Computed values

compound; space group; experiment; method; result
Ba2SrIn2As2P2; Cm; -; MACE-MPA-0+D3(BJ) (machine-learned potential); "shear modulus (VRH average) 21.75 GPa; Young's modulus (Voigt–Reuss–Hill average) 55.98 GPa; highest Γ-point phonon frequency of the simulation cell 282.2 cm-1; mixing energy relative to Ba2SrIn2As4 and Ba2SrIn2P4 in the C2/m structure 4.420 meV atom⁻¹; isotropic Poisson ratio (VRH) 0.287; speed of sound (longitudinal, polycrystalline) 3.748 km/s"
Sr3Ni intermetallic; #182; -; PBEsol; "shear modulus (VRH average) 12.14 GPa; Young's modulus (Voigt–Reuss–Hill average) 30.13 GPa; elastic stiffness constant C11 34.61 GPa; elastic stiffness constant C12 11.39 GPa; elastic stiffness constant C13 10.84 GPa; elastic stiffness constant C33 39.30 GPa"
TiHf2S4Se2; #164; -; MACE-MPA-0+D3(BJ) (machine-learned potential); "shear modulus (VRH average) 24.90 GPa; Young's modulus (Voigt–Reuss–Hill average) 62.58 GPa; elastic stiffness constant C11 137.4 GPa; elastic stiffness constant C12 26.58 GPa; elastic stiffness constant C13 15.18 GPa; elastic stiffness constant C33 48.06 GPa"
Ti6RuFe intermetallic; #139; -; PET-OMat-S (machine-learned potential); "shear modulus (VRH average) 58.72 GPa; Young's modulus (Voigt–Reuss–Hill average) 153.6 GPa; elastic stiffness constant C11 196.2 GPa; elastic stiffness constant C12 123.5 GPa; elastic stiffness constant C13 88.52 GPa; elastic stiffness constant C33 207.5 GPa"
Rb2InBr5 (rubidium indium bromide); #123; -; PBEsol+D3; "shear modulus (VRH average) 5.99 GPa; Young's modulus (Voigt–Reuss–Hill average) 16.18 GPa; elastic stiffness constant C11 36.54 GPa; elastic stiffness constant C12 4.58 GPa; elastic stiffness constant C13 7.39 GPa; elastic stiffness constant C33 53.31 GPa"
CaMg2Cu2 intermetallic; #12; -; SevenNet-l3i5 (machine-learned potential); "shear modulus (VRH average) 16.84 GPa; Young's modulus (Voigt–Reuss–Hill average) 44.54 GPa; isotropic Poisson ratio (VRH) 0.323; speed of sound (longitudinal, polycrystalline) 4.412 km/s; shear sound speed (polycrystalline) 2.256 km/s; Debye temperature Θ_D from the average sound velocity 269.9 K"
Ca4ZnCdN4 (calcium zinc cadmium nitride); #65; -; vdW-DF-C09; "shear modulus (VRH average) 49.45 GPa; Young's modulus (Voigt–Reuss–Hill average) 125.0 GPa; highest Γ-point phonon frequency of the simulation cell 630.2 cm-1; mixing energy relative to Ca2ZnN2 and Ca2CdN2 in the I4/mmm structure 6.699 meV atom⁻¹; isotropic Poisson ratio (VRH) 0.264; speed of sound (longitudinal, polycrystalline) 6.178 km/s"
Ba2Sr4TiO8 (barium strontium titanium oxide); #139; -; SevenNet-l3i5+D3(BJ) (machine-learned potential); "shear modulus (VRH average) 48.14 GPa; Young's modulus (Voigt–Reuss–Hill average) 121.6 GPa; highest Γ-point phonon frequency of the simulation cell 539.2 cm-1; isotropic Poisson ratio (VRH) 0.263; speed of sound (longitudinal, polycrystalline) 5.546 km/s; shear sound speed (polycrystalline) 3.144 km/s"
Cs2PdSe2 (cesium palladium selenide); #55; -; HISS; "shear modulus (VRH average) 10.71 GPa; Young's modulus (Voigt–Reuss–Hill average) 28.55 GPa; highest Γ-point phonon frequency of the simulation cell 243.5 cm-1; isotropic Poisson ratio (VRH) 0.333; speed of sound (longitudinal, polycrystalline) 2.813 km/s; shear sound speed (polycrystalline) 1.407 km/s"
YAgS2; P212121; -; PBEsol; "shear modulus (VRH average) 28.93 GPa; Young's modulus (Voigt–Reuss–Hill average) 76.41 GPa; isotropic Poisson ratio (VRH) 0.321"
WMn2Si (tungsten manganese silicide); #225; -; PET-OMat-S (machine-learned potential); "shear modulus (VRH average) 122.3 GPa; Young's modulus (Voigt–Reuss–Hill average) 319.2 GPa; elastic stiffness constant C11 436.5 GPa; elastic stiffness constant C12 190.4 GPa; elastic stiffness constant C44 121.9 GPa; isotropic Poisson ratio (VRH) 0.305"
AuRbK3Br2Cl; #6; -; PET-OMAD-S (machine-learned potential); "shear modulus (VRH average) 7.54 GPa; Young's modulus (Voigt–Reuss–Hill average) 19.29 GPa; highest Γ-point phonon frequency of the simulation cell 137.1 cm-1; mixing energy relative to Rb4AuBr2Cl and K4AuBr2Cl in the P2/m structure 1.403 meV atom⁻¹; isotropic Poisson ratio (VRH) 0.280; speed of sound (longitudinal, polycrystalline) 2.661 km/s"
Mg5S3TeSe; #44; -; PET-OMat-S (machine-learned potential); "shear modulus (VRH average) 41.12 GPa; Young's modulus (Voigt–Reuss–Hill average) 101.1 GPa; highest Γ-point phonon frequency of the simulation cell 328.4 cm-1; mixing energy relative to Mg5S3Se2 and Mg5S3Te2 in the Immm structure 11.52 meV atom⁻¹; isotropic Poisson ratio (VRH) 0.229; speed of sound (longitudinal, polycrystalline) 5.797 km/s"
Na4NiPtSe4; Cm; -; r2SCAN; "shear modulus (VRH average) 15.73 GPa; Young's modulus (Voigt–Reuss–Hill average) 41.47 GPa; highest Γ-point phonon frequency of the simulation cell 274.7 cm-1; mixing energy relative to Na2PtSe2 and Na2NiSe2 in the Cmc21 structure 5.991 meV atom⁻¹; isotropic Poisson ratio (VRH) 0.318; speed of sound (longitudinal, polycrystalline) 3.434 km/s"
AgCdInS3 (silver cadmium indium sulfide); #8; -; PET-OMat-S (machine-learned potential); "shear modulus (VRH average) 15.85 GPa; Young's modulus (Voigt–Reuss–Hill average) 43.12 GPa; isotropic Poisson ratio (VRH) 0.360; speed of sound (longitudinal, polycrystalline) 3.942 km/s; shear sound speed (polycrystalline) 1.844 km/s; Debye temperature Θ_D from the average sound velocity 209.7 K"
Sc5ZrAu4; P4/mmm; -; SevenNet-l3i5 (machine-learned potential); "shear modulus (VRH average) 22.84 GPa; Young's modulus (Voigt–Reuss–Hill average) 63.40 GPa; elastic stiffness constant C11 118.8 GPa; elastic stiffness constant C12 77.58 GPa; elastic stiffness constant C13 84.21 GPa; elastic stiffness constant C33 118.8 GPa"
Bi2SSeTe; Pm; -; PET-OMat-S+D3(BJ) (machine-learned potential); "shear modulus (VRH average) 18.33 GPa; Young's modulus (Voigt–Reuss–Hill average) 46.90 GPa; highest Γ-point phonon frequency of the simulation cell 225.4 cm-1; isotropic Poisson ratio (VRH) 0.279"
Sc2Co3In intermetallic; #194; -; PET-OMat-S (machine-learned potential); "shear modulus (VRH average) 28.86 GPa; Young's modulus (Voigt–Reuss–Hill average) 79.78 GPa; elastic stiffness constant C11 173.9 GPa; elastic stiffness constant C12 70.58 GPa; elastic stiffness constant C13 86.95 GPa; elastic stiffness constant C33 182.7 GPa"
Gd2S3-type yttrium oxide; #62; "Y2O3 (Ia-3): shear modulus = 67 GPa, Poisson's ratio = 0.298 (293 K), longitudinal speed of sound = 6.88 km/s (at room temperature, by a pulse-echo method, on a polycrystal), transverse speed of sound = 3.67 km/s (polycrystal, 99.99% dense, ultrasonic pulse-echo); Y2O3 (bixbyite, Ia-3): Debye temperature = 460 K; Y2O3 (cubic, Ia-3): Young's modulus = 173 GPa"; HSE06; "shear modulus (VRH average) 73.39 GPa; Young's modulus (Voigt–Reuss–Hill average) 189.5 GPa; isotropic Poisson ratio (VRH) 0.291; speed of sound (longitudinal, polycrystalline) 6.505 km/s; shear sound speed (polycrystalline) 3.530 km/s; Debye temperature Θ_D from the average sound velocity 502.2 K"
Zr4TiZn5 intermetallic; #123; -; PET-OMAD-S (machine-learned potential); "shear modulus (VRH average) 34.15 GPa; Young's modulus (Voigt–Reuss–Hill average) 93.02 GPa; elastic stiffness constant C11 126.7 GPa; elastic stiffness constant C12 102.6 GPa; elastic stiffness constant C13 106.0 GPa; elastic stiffness constant C33 127.1 GPa"
PbK2SeTe; #11; -; PET-OMAD-S (machine-learned potential); "shear modulus (VRH average) 5.54 GPa; Young's modulus (Voigt–Reuss–Hill average) 14.51 GPa; isotropic Poisson ratio (VRH) 0.310; speed of sound (longitudinal, polycrystalline) 2.226 km/s; shear sound speed (polycrystalline) 1.167 km/s; Debye temperature Θ_D from the average sound velocity 113.5 K"
Na3TeF; #221; -; PBEsol; "shear modulus (VRH average) 21.53 GPa; Young's modulus (Voigt–Reuss–Hill average) 52.61 GPa; elastic stiffness constant C11 61.31 GPa; elastic stiffness constant C12 16.60 GPa; elastic stiffness constant C44 21.00 GPa; isotropic Poisson ratio (VRH) 0.222"
Ni7Al3; C2/m; -; MEAM (force field); "shear modulus (VRH average) 82.70 GPa; Young's modulus (Voigt–Reuss–Hill average) 214.0 GPa; isotropic Poisson ratio (VRH) 0.294; speed of sound (longitudinal, polycrystalline) 6.322 km/s; shear sound speed (polycrystalline) 3.417 km/s; Debye temperature Θ_D from the average sound velocity 502.6 K"
Ga3AlGe4Se4; #6; -; rVV10; "shear modulus (VRH average) 20.72 GPa; Young's modulus (Voigt–Reuss–Hill average) 52.35 GPa; highest Γ-point phonon frequency of the simulation cell 358.2 cm-1; mixing energy relative to GaGeSe and AlGeSe in the R-3m structure -1.758 meV atom⁻¹; isotropic Poisson ratio (VRH) 0.263"